First-principles data

Within r2SCAN meta-GGA, CsInS2 in I-4m2 is found to have a formation energy per atom of -1.14 eV per atom.
Ti3Sb in Pm-3n was studied in HSE06 hybrid DFT, where its formation energy per atom equals -0.41 eV per atom.
Within DFT (PBEsol), MoNb2Si6 in C222 is found to have a formation energy per atom of -0.63 eV per atom.
Within SG4, H2InK in Cmcm is found to have a formation energy per atom of -0.08 eV per atom.
SnV2 in I4/mmm was studied in DFT (PBEsol), where its formation energy per atom equals -0.13 eV per atom.
CaCd2Se5Zn2 in R3m was studied in r2SCAN meta-GGA, where its formation energy per atom equals -0.99 eV per atom.
Within PBEsol+D3, Cd2Ge2Sr in I4/mmm (remark: doubtful: it includes the strain energy of another functional's geometry) is found to have a formation energy per atom of -0.36 eV per atom.
Within r2SCAN+SOC, FLa2NSe in C2/m is found to have a formation energy per atom of -2.71 eV per atom.
Ba5TeSe4 in Immm was studied in rev-vdW-DF2 (remark: doubtful: it includes the strain energy of another functional's geometry), where its formation energy per atom equals -2.03 eV per atom.
Within DFT-LDA, Hg2Pb2SSeTe2 in Cmm2 is found to have a formation energy per atom of -0.13 eV per atom.
Within PET-MAD-S 1.6 (machine-learned potential), ScMgPd6 in P4/mmm is found to have a formation energy per atom of -0.70 eV per atom.
IrRe3 in Pm-3m was studied in r2SCAN-L, where its formation energy per atom equals -0.08 eV per atom.
chalcopyrite BeGeN2 was studied in DFT (PBEsol), where its formation energy per atom equals -0.77 eV per atom.
CaGePtSi2 in I4mm was studied in r2SCAN meta-GGA, where its formation energy per atom equals -0.64 eV per atom.
Within DFT (PBEsol), AsNa2PS4 in P1 is found to have a formation energy per atom of -0.61 eV per atom.
InMgZr2 in I4/mmm was studied in BEEF-vdW, where its formation energy per atom equals -0.15 eV per atom.
Al2Y in I4/mmm was studied in HSE06 hybrid DFT, where its formation energy per atom equals -0.28 eV per atom. Measurements on Al2Y (Fd-3m) find a formation enthalpy of -160.4 kJ/mol (Calvet calorimetry).
FInO3Se in P21/m was studied in r2SCAN meta-GGA, where its formation energy per atom equals -1.56 eV per atom.
Sb3Al2AsN2P2 in Cm was studied in AM05 (remark: doubtful: it includes the strain energy of another functional's geometry), where its formation energy per atom equals 0.02 eV per atom.
CGeSi4 in Cm was studied in HSE06 hybrid DFT, where its formation energy per atom equals 0.21 eV per atom.
Ir2VZn in P4/mmm was studied in AM05, where its formation energy per atom equals -0.39 eV per atom.
Within PET-MAD-S 1.6 (machine-learned potential), F5GaNa2 in P4/mmm is found to have a formation energy per atom of -2.88 eV per atom.
CdHfNa2Se2Te2 in Fmm2 was studied in AM05 (remark: doubtful: it includes the strain energy of another functional's geometry), where its formation energy per atom equals -0.77 eV per atom.
Within PBEsol+D3(BJ), CdMg2Se4Zn in Cm (remark: doubtful: it includes the strain energy of another functional's geometry) is found to have a formation energy per atom of -0.83 eV per atom.
Within HSE06 hybrid DFT, ordered MgS0.5Te0.5 in R3m is found to have a formation energy per atom of -1.24 eV per atom.
Within MS2, cubic BaF2 in Fm-3m (started as fluorite) (remark: doubtful: it includes the strain energy of another functional's geometry) is found to have a formation energy per atom of -3.82 eV per atom. In the lab, BaF2 (Fm-3m) shows a formation enthalpy of -1208 kJ/mol (298 K).
Within rVV10, GeSi7TaW3 in P4mm is found to have a formation energy per atom of -0.16 eV per atom.
Within PET-MAD-S 1.6 (machine-learned potential), ordered In0.5Al0.5Sn in P4/mmm is found to have a formation energy per atom of 0.20 eV per atom.
ordered Sn0.25Ge0.75Se in P3m1 was studied in rVV10, where its formation energy per atom equals -0.26 eV per atom.
In2BN2As in P3m1 was studied in MS-PBEl (remark: doubtful: it includes the strain energy of another functional's geometry), where its formation energy per atom equals 0.28 eV per atom.
Within r2SCAN meta-GGA, LiBC4As4 in P-43m is found to have a formation energy per atom of 1.00 eV per atom.
CoPPd in P4/nmm was studied in WC, where its formation energy per atom equals -0.66 eV per atom.